compound & symmetry & system & functional & remark & result & observed \\
\hline
Ga$_{3}$B$_{3}$N$_{4}$P$_{2}$ & P3m1, #156 & 6 GPa & rev-vdW-DF2 & - & DOS within ~0.4 eV of E$_{F}$ 0.274 states/eV per atom & - \\
La$_{2}$YLuO$_{6}$ & P3m1, #156 & +0.5% [0001] uniaxial strain & PBE & - & total energy per atom referenced to zero strain 0.079 meV per atom; applied uniaxial stress (σ > 0 for tension) 0.524 GPa & - \\
ReMoO$_{5}$ & Cc, #9 & 4 GPa & LDA & doubtful: the average over energy may be far from the value at the Fermi level itself, and can even change the other way & DOS within ~0.4 eV of E$_{F}$ 0.366 states/eV per atom & - \\
CuSe2O5 & C2/c & +1.5% biaxial strain in the (010) plane, other dimensions held & rev-vdW-DF2 & not the ground state & magnetic moment per atom 0.12 μB/atom & - \\
ScPb$_{2}$NbO$_{6}$ & Amm2, #38 & - & r2SCAN & - & E$_{f}$ -2.56 eV atom⁻¹ & - \\
beta-gallium monosulfide & P6$_{3}$/mmc, #194 & - & PBE+D3(BJ) & - & volume per atom 21.8 Å³/atom & volume = 21.57 Å³/atom (diffraction) \\
Na2OsCl3Br3 & Fmm2 & - & MACE-MPA-0 (machine-learned potential) & - & minimum optical phonon frequency ω$_{min}$ at the Γ point (imaginary modes negative) -47.35 cm^-1 & - \\
ordered ScTa$_{0.5}$Nb$_{0.5}$O$_{4}$ & P2, #3 & ordering with P2 symmetry, 75% of pairs unlike & PBEsol & - & volume per atom 11.6 Å³/atom & - \\
chalcopyrite CdGeAs2 & I-42d & -0.75% biaxial strain in the (001) plane & SCAN & - & volume per atom 25.0 Å³/atom & - \\
SrMg$_{2}$CO & P3m1, #156 & -0.8% equibiaxial strain in (10-10) & SevenNet-0 (machine-learned potential) & - & minimum optical phonon frequency ω$_{min}$ at the Γ point (imaginary modes negative) 130.1 cm^-1 & - \\
GeHfO$_{4}$ & P6$_{3}$mc, #186 & - & PBEsol & - & electron effective mass 0.74 m₀ & - \\
Ta5WC6 & C2/m & - & optB88-vdW & - & volume per atom 11.1 Å³/atom & - \\